Simulation summary

compound; space group; system; functional; theoretical band gap [eV]; experiment
Al2 O6 W1; P-31m; at a pressure of 2.5 GPa; SCAN; 2.83; -
Mg4Pt2InAl; P-6m2; -; SG4; 0.00; -
La2PdPt; Amm2; on the lattice of La2PdCu; HSE06; 0.00; -
Al1 Ga3 P2 Sb2; Cmm2; -; HSE06; 0.95; -
rock-salt BaO; Fm-3m; -0.5% biaxial strain in the (001) plane; DD-r²SCANH; 4.13; unstrained BaO (Fm-3m): band gap = 3.95 eV
zinc orthosilicate-II; -; -; HSE06; 4.69; Zn2SiO4 (willemite, R-3): band gap = 5.4 eV
Al2 In1 N1 P2; I-4m2; -4.5% uniaxial deformation along [001]; PBEsol; 0.68; -
C2 Sc3 Te2 Y1; P3m1; -; HISS; 0.00; -
C4 O6; P21/c; -; evGW0@r²SCAN; 6.64; -
Ba1 O1 Te1 Zn1; P63mc; -; evGW0@r²SCAN; 3.49; -
I3 In2 Na1; Immm; (010)-plane biaxial strain: -4.5%; PBE0+SOC; 2.36; -
Ba3 Bi4 O9; R32; -; HSE06; 2.28; -
In1 N4 Sc3; I4/mmm; -2% uniaxial deformation along [001]; r²SCAN0; 2.64; -
Cu6 In3 Nb2 Ta1; Cmmm; -; optB88-vdW; 0.00; -
N4 Sc2 Sn1 Zn1; I-4; -; HISS; 4.04; -
Cl2 Cs2 F4 Ti1; C2/m; at a pressure of 2 GPa; HISS; 5.56; -
Ag2 Ge1 Te3; Cm; -; N12; 0.00; Ag2 Ge1 Te3 (phase not stated): band gap = 0.25 eV (electrical)
Ga1 Zn1 Zr6; P-6m2; -; N12; 0.00; -
Cd1 Cu2 S2 Sn1 Te2; Fmm2; at a pressure of 1 GPa; LDA; 0.00; -
Au1 Cs2 F1; R-3m; -; vdW-DF2; 2.13; -
Au1 Cu1 Zr2; P4/mmm; -; PBEsol; 0.00; -
Mn1 Nb2; I4/mcm; -; OFR2; 0.00; -
La1 Mg2 P3 Zn1; P63/mmc; -; CAM-B3LYP; 3.84; -
Ca3 Eu1 Zn2; P4mm; -; HSE06; 0.00; -
Ge1 Hf1 Mo1; Pnma; -; HSE06; 0.00; -
copper indium ditelluride; I-42d; (110)-plane biaxial strain: -1.5%; PBEsol+D3; 0.16; unstrained CuInTe2 (I-42d): band gap = 1.0 eV
zinc(II) selenide; P3m1; -; r²SCAN+D3(BJ); 1.89; ZnSe (zincblende, F-43m): band gap = 2.7 eV (298 K)
Al1 Pt6 Sc1; P4/mmm; -; r²SCAN+SOC; 0.00; -
Sc2Zr2Ag; I4/mmm; -; TM; 0.00; -
CsRbPb2Cl6; Pmn21; on the lattice of CsRbPb2Br6; HSE06; 4.19; -
aluminium tetraoxycarbide; Cmc21; (001)-plane biaxial strain: +1%; LDA; 3.74; -
As1 Ga1 Mg1 O1; Pca21; -; HSE06; 1.72; -